DFT results

PET-OMAD-S (machine-learned potential) run on defect chalcopyrite CdGa2Se4 in I-4, +1.5% biaxial strain in the (001) plane finished: volume = 25.6 Å³ per atom; vs measured: unstrained CdGa2Se4 (I-4): volume = 25.28 Å³/atom (diffraction)
MACE-MPA-0 (machine-learned potential) run on Li2MnF4 in Cmmm, +1% biaxial strain in the (001) plane finished: volume = 12.4 Å³ per atom
Tersoff (force field) run on GeSi4 in R-3m, -1.5% uniaxial strain along [1-100] finished: volume = 20.4 Å³ per atom
PET-MAD-S 1.6 (machine-learned potential) run on tetragonal HgIn2Se4 in I-4, no. 82, -1.5% biaxial strain in the (001) plane finished: volume = 29.0 Å³ per atom; vs measured: unstrained HgIn2Se4 (I-4): volume = 28.00 Å³/atom (diffraction)